Calculated properties

orthorhombic KCd<sub>2</sub>InSe<sub>2</sub>S<sub>2</sub> (space group Fmm2) / DFT-PBEsol / atomic volume: 28.4 Å³ per atom
Zn5S4Te (space group R3m), at 4.5 GPa / WC / atomic volume: 20.1 Å³ per atom
monoclinic ordered Zr<sub>0.5</sub>Ti<sub>0.5</sub>Se<sub>2</sub> (space group P2/m), (100) plane strained biaxially by +3% / r2SCAN+D3(BJ) / atomic volume: 24.7 Å³ per atom [expt.: unstrained Zr0.5Ti0.5Se2 (P2/m): volume 23.13 Å³/atom (diffraction)]
trigonal Mg-Ir-Cu compound Mg<sub>6</sub>IrCu<sub>2</sub> (space group P-3m1) / DFT (r2SCAN) / atomic volume: 17.0 Å³ per atom
trigonal Sn<sub>2</sub>ZrS<sub>4</sub>Te<sub>2</sub> (space group P3m1) / r2SCAN+rVV10 / atomic volume: 25.8 Å³ per atom
LaCuN (space group P42/mmc) / MACE-MPA-0 (machine-learned potential) / atomic volume: 16.9 Å³ per atom
rhombohedral MgHf<sub>2</sub>C (magnesium hafnium carbide) (space group R3m) / MACE-MPA-0 (machine-learned potential) / atomic volume: 17.9 Å³ per atom
hexagonal NbTaRuC (niobium tantalum ruthenium carbide) (space group P-6m2) / DFT (LDA) / atomic volume: 13.3 Å³ per atom
Ca4Cd4SiGe3 (space group I4mm) / hybrid DFT (HSE06) / atomic volume: 23.9 Å³ per atom
tetragonal Ta-Ni-Sn compound TaNi<sub>6</sub>Sn (space group P4/mmm), (110) plane strained biaxially by +2% / r2SCAN+rVV10 / atomic volume: 12.5 Å³ per atom
Zr2RuIn (space group P4/mmm) / PET-OMat-S (machine-learned potential) / atomic volume: 20.2 Å³ per atom
monoclinic Mg<sub>3</sub>Zn<sub>3</sub>S<sub>2</sub>TeSe<sub>3</sub> (space group Cm) / DFT-PBEsol / atomic volume: 23.9 Å³ per atom
rhombohedral ScZn<sub>3</sub>InO<sub>6</sub> (scandium zinc indium oxide) (space group R3m), at 8 GPa / DFT (LDA) / atomic volume: 11.5 Å³ per atom
hexagonal Sr-Au-Ag compound SrAu<sub>3</sub>Ag<sub>2</sub> (space group P6/mmm) / vdW-DF-cx / atomic volume: 21.3 Å³ per atom
rhombohedral ordered Sn<sub>0.25</sub>Ge<sub>0.75</sub>S<sub>0.5</sub>Se<sub>0.5</sub> (space group R3m), at 6 GPa / SG4 / atomic volume: 19.5 Å³ per atom
monoclinic ordered GeS<sub>1.5</sub>Se<sub>0.5</sub> (space group Cm) / vdW-DF3-opt1 / atomic volume: 25.8 Å³ per atom